Task: estimate the DFT-r2SCAN result for HfSn3O8 in No. 111 (at 6 GPa).
Answer: average electron effective mass 0.27 m0

Q: What does rev-vdW-DF2 give for beta-InSe (remark: without LO-TO splitting)?
A: The ω_max(Γ) is 219 1/cm.
Measurements on it find a highest zone-centre phonon of 227 cm⁻¹ (micro-Raman at room temperature).

Q: What does PW91 give for a sheet of BiSbSeTe2 (+4.5% uniaxial strain in its plane, at right angles to a shortest lattice vector)?
A: The average electron effective mass is 0.10 m0.

Task: estimate the DFT-PBEsol result for Ta in No. 229.
Answer: second-order elastic constant C44 77.15 GPa, polycrystalline Poisson's ratio ν (Hill average) 0.349, aggregate compressional wave velocity V_P 4.225 km/s, shear sound speed (polycrystalline) 2.036 km/s and θ_D from the mean sound velocity 261.4 K
Experimentally, it has a C44 of 82.5 GPa (single crystal, 293 K, adiabatic), a Poisson's ratio of 0.342 (fiber), a longitudinal speed of sound of 4159 m/s (293 K), a transverse speed of sound of 2.03 km/s and a Debye temperature of 240 K (bcc).

Task: estimate the DFT-PBE result for Mg14AlSb in No. 187 (-1.2% biaxial strain in the (10-10) plane) (remark: doubtful).
Answer: strain energy 1.389 meV/atom

Task: estimate the RPBE result for In in I4/mmm.
Answer: cell volume per atom 28.3 Å3/atom
In the lab, In (I4/mmm) shows a volume of 25.49 Å³/atom (diffraction).

Task: estimate the DFT-PBE result for Sc4In3N7 in No. 12 (-2% uniaxial strain along [010]).
Answer: cell volume per atom 12.1 Å3/atom

Task: estimate the PW91 result for ZrTi7N4 in Cm (+1% biaxial strain in the (001) plane).
Answer: cell volume per atom 13.1 Å3/atom

Q: What does DFT-r2SCAN give for CuInW2O8 in No. 3 (remark: doubtful)?
A: The direction-averaged hole mass m_h (harmonic mean) is 2.856 m0.

Q: What does DFT (LDA) give for a sheet of HfZrN2Br2 (+6% uniaxial strain in its plane, at right angles to a shortest lattice vector, other dimensions held) (remark: doubtful)?
A: The direction-averaged hole mass m_h (harmonic mean) is 1.596 m0.

Q: What does PET-OMat-S (machine-learned potential) give for Sc2AlN3 in No. 12?
A: The Hill-averaged shear modulus G_H is 139.8 GPa, the Hill-averaged Young's modulus is 342.3 GPa, the polycrystalline Poisson's ratio ν (Hill average) is 0.224, the aggregate compressional wave velocity V_P is 9.711 km/s, the shear sound speed (polycrystalline) is 5.791 km/s and the θ_D from the mean sound velocity is 870.2 K.

Task: estimate the DFT-PBE result for GeC in No. 8 (+1.2% uniaxial strain along [010]).
Answer: average DOS within approximately ±0.2 eV of the Fermi level 0.162 states/eV per atom, strain energy 1.658 meV/atom and longitudinal stress in uniaxial tension (+) or compression (−) 3.415 GPa

Q: What does vdW-DF-C09 give for PdCo3GeSi3 in No. 146 (+2% biaxial strain in the (0001) plane)?
A: The average DOS within approximately ±0.2 eV of the Fermi level is 0.439 states/eV per atom.

Q: What does DFT-PBE give for AuCuGe2 in No. 164?
A: The cell volume per atom is 17.9 Å3/atom.

Task: estimate the DFT-PBEsol result for PtAgCu4 in No. 8.
Answer: cell volume per atom 12.9 Å3/atom

Task: estimate the GFN1-xTB (tight binding) result for rock-salt TiN in No. 225 (+3% biaxial strain in the (001) plane) (remark: without LO-TO splitting).
Answer: ω_max(Γ) 344 1/cm

Task: estimate the DFT-PBEsol result for HfGe2SiO8 in No. 6 (-0.8% biaxial strain in the (001) plane).
Answer: a 4.429 Å, lattice parameter b 2.895 Å, lattice parameter c 9.075 Å, mass density 6.846 g/cm^3, average nearest-neighbour interatomic distance 1.865 Å and minimum distance from Hf to its nearest neighbors 2.007 Å

Task: estimate the DFT-PBEsol result for Cd6Mg2S3Se5 in No. 160.
Answer: mass density 6.063 g/cm^3, average nearest-neighbour interatomic distance 2.737 Å, a 3.885 Å, lattice parameter c 76.30 Å and ⟨d⟩ from the Mg site to its 6 NNs 2.694 Å

Task: estimate the vdW-DF-cx result for Mg4CdZnAs4 in Pm.
Answer: cell volume per atom 21.2 Å3/atom

Q: What does LAK give for CoAg in No. 65 (remark: doubtful: it includes the strain energy of another functional's geometry)?
A: The E_f is 0.52 eV/atom.

Task: estimate the LAK result for In4SbBi3 in No. 107.
Answer: average DOS within approximately ±0.4 eV of the Fermi level 0.277 states/eV per atom

Q: What does MACE-MPA-0 (machine-learned potential) give for BaSnHf2O6 in No. 25?
A: The cell volume per atom is 14.8 Å3/atom.

Task: estimate the DFT-PBEsol result for Sc4CN3 in No. 221.
Answer: lowest Γ-point phonon frequency excluding acoustic modes (imaginary reported as negative) 255.8 1/cm

Task: estimate the DFT-PBE result for MgCd in Fd-3m.
Answer: lowest Γ-point phonon frequency excluding acoustic modes (imaginary reported as negative) 93.18 1/cm